Calculated properties

Formula & Symmetry & System & Method & Remark & Result & lab value \\
\hline
CsCl-type FeAl & - & under biaxial strain of +2.4% in the (001) plane, other dimensions fixed & PBE & - & DOS near E$_{F}$ (about ±0.2 eV) 1.189 states/eV per atom; avg. Fermi velocity v$_{F}$ 2.841 10⁵ m/s; spin polarisation in the vicinity of the Fermi level -77.34 %; highest spin magnetic moment among all atomic sites 0.776 μB; strain energy 15.74 meV/atom; average in-plane normal stress (+ tensile, − compressive) 8.325 GPa & unstrained FeAl (Pm-3m): ordered moment 0 μB (for Fe) \\
rhombohedral BaAg$_{2}$Pb & R$\bar{3}$m, No. 166 & - & PBE & - & DOS near E$_{F}$ (about ±0.2 eV) 0.321 states/eV per atom; avg. Fermi velocity v$_{F}$ 6.685 10⁵ m/s & - \\
tetragonal ZrMoN$_{2}$ & P4/mmm, No. 123 & at the lattice parameters of ZrHfN$_{2}$ & PBEsol & - & DOS near E$_{F}$ (about ±0.2 eV) 0.710 states/eV per atom; avg. Fermi velocity v$_{F}$ 4.790 10⁵ m/s; G$_{H}$ 102.8 GPa; Young's modulus E in the Hill approximation 267.2 GPa; C$_{11}$ 351.0 GPa; C$_{12}$ 209.7 GPa & - \\
gray antimony (Sb) & - & +4.5% shear deformation between [0001] and [1$\bar{1}$00] & WC & doubtful: the k-mesh, or the interpolation on it, may be too coarse & DOS near E$_{F}$ (about ±0.2 eV) 0.109 states/eV per atom & - \\
orthorhombic GeSi$_{4}$C & Imm2, No. 44 & - & PBE & - & DOS near E$_{F}$ (about ±0.2 eV) 0.068 states/eV per atom & - \\
cubic YGa$_{3}$ & Pm$\bar{3}$m, No. 221 & - & r2SCAN & - & DOS near E$_{F}$ (about ±0.2 eV) 0.381 states/eV per atom; G$_{H}$ 43.58 GPa; Young's modulus E in the Hill approximation 109.5 GPa; C$_{11}$ 134.4 GPa; C$_{12}$ 44.91 GPa; C$_{44}$ 42.84 GPa & - \\
tetragonal Ba$_{2}$NiVO$_{6}$ & P4/mmm, No. 123 & - & PBE & - & DOS near E$_{F}$ (about ±0.2 eV) 0.531 states/eV per atom; spin polarisation in the vicinity of the Fermi level -74.91 %; highest spin magnetic moment among all atomic sites 1.026 μB & - \\
cubic Li$_{2}$AgBi & Fm$\bar{3}$m, No. 225 & - & PBE & - & DOS near E$_{F}$ (about ±0.2 eV) 0.319 states/eV per atom; avg. Fermi velocity v$_{F}$ 6.878 10⁵ m/s & - \\
tetragonal GaYN$_{2}$ & P4/mmm, No. 123 & - & r2SCAN & doubtful & DOS near E$_{F}$ (about ±0.2 eV) 0.100 states/eV per atom & - \\
trigonal Mo$_{2}$Cr$_{2}$CN$_{3}$ & P3m1, No. 156 & +0.5% (10$\bar{1}$0) biaxial strain & r2SCAN & doubtful & DOS near E$_{F}$ (about ±0.2 eV) 0.456 states/eV per atom & - \\
hexagonal Mn$_{2}$NAs & P$\bar{6}$m2, No. 187 & - & RPBE & - & DOS near E$_{F}$ (about ±0.2 eV) 0.790 states/eV per atom; avg. Fermi velocity v$_{F}$ 2.416 10⁵ m/s; spin polarisation in the vicinity of the Fermi level 2.59 %; highest spin magnetic moment among all atomic sites 1.879 μB & - \\
trigonal TaMoSTe$_{3}$ & P3m1, No. 156 & uniaxially strained by -3.6% along [1$\bar{1}$00] & r²SCAN+rVV10 & - & DOS near E$_{F}$ (about ±0.2 eV) 0.578 states/eV per atom & - \\
monoclinic MoSn$_{2}$S$_{6}$ & C2/m, No. 12 & uniaxially strained by +1% along [100] & optB88-vdW & - & DOS near E$_{F}$ (about ±0.2 eV) 0.464 states/eV per atom; spin polarisation in the vicinity of the Fermi level 36.33 %; highest spin magnetic moment among all atomic sites 0.478 μB & - \\
orthorhombic Ga$_{4}$NPAs$_{2}$ & Pmm2, No. 25 & - & LDA & - & DOS near E$_{F}$ (about ±0.2 eV) 0.199 states/eV per atom & - \\
tetragonal Ti$_{2}$NbRu$_{3}$ & P4/mmm, No. 123 & - & revPBE & - & DOS near E$_{F}$ (about ±0.2 eV) 0.542 states/eV per atom & - \\
rhombohedral Cu$_{2}$Co$_{3}$Ni$_{3}$ & R$\bar{3}$m, No. 166 & - & PBE & - & DOS near E$_{F}$ (about ±0.2 eV) 1.330 states/eV per atom; spin polarisation in the vicinity of the Fermi level -76.03 %; highest spin magnetic moment among all atomic sites 1.850 μB & - \\
tetragonal Hf$_{2}$Ag & I4/mmm, No. 139 & under biaxial strain of +3% in the (001) plane, other dimensions fixed & PBEsol & - & DOS near E$_{F}$ (about ±0.2 eV) 0.426 states/eV per atom; avg. Fermi velocity v$_{F}$ 4.336 10⁵ m/s; strain energy 28.35 meV/atom; average in-plane normal stress (+ tensile, − compressive) 7.102 GPa & - \\
cubic NiSb & F$\bar{4}$3m, No. 216 & - & r2SCAN & - & DOS near E$_{F}$ (about ±0.2 eV) 0.792 states/eV per atom; avg. Fermi velocity v$_{F}$ 7.206 10⁵ m/s; energy difference ΔE with respect to the P63/mmc phase 471.9 meV/atom & - \\
orthorhombic HfTa$_{3}$Si$_{4}$ & Pmm2, No. 25 & - & PBE & - & DOS near E$_{F}$ (about ±0.2 eV) 0.453 states/eV per atom & - \\
trigonal CoNiTe$_{2}$ & P$\bar{3}$m1, No. 164 & uniaxial [0001] strain of +2%, laterally clamped & PBE & - & DOS near E$_{F}$ (about ±0.2 eV) 0.817 states/eV per atom; avg. Fermi velocity v$_{F}$ 3.229 10⁵ m/s; strain energy 3.452 meV/atom; σ$_{uniaxial}$ (tensile > 0) 2.991 GPa & - \\
tetragonal Nb$_{4}$TiN$_{5}$ & I4/mmm, No. 139 & under biaxial strain of +1% in the (100) plane, other dimensions fixed & PBE & doubtful & DOS near E$_{F}$ (about ±0.2 eV) 0.471 states/eV per atom & - \\
FeOCl & - & ultrathin sheet & PBEsol & not the ground state & DOS near E$_{F}$ (about ±0.2 eV) 1.002 states/eV per atom; spin polarisation in the vicinity of the Fermi level -44.84 %; highest spin magnetic moment among all atomic sites 3.310 μB & - \\
RhCd2 & P4/mmm & +1.6% biaxial strain in the (001) plane, other dimensions held & r2SCAN & - & DOS near E$_{F}$ (about ±0.2 eV) 0.354 states/eV per atom; avg. Fermi velocity v$_{F}$ 7.546 10⁵ m/s & - \\
cubic WC & F$\bar{4}$3m, No. 216 & - & r2SCAN & - & DOS near E$_{F}$ (about ±0.2 eV) 0.502 states/eV per atom; avg. Fermi velocity v$_{F}$ 4.476 10⁵ m/s & - \\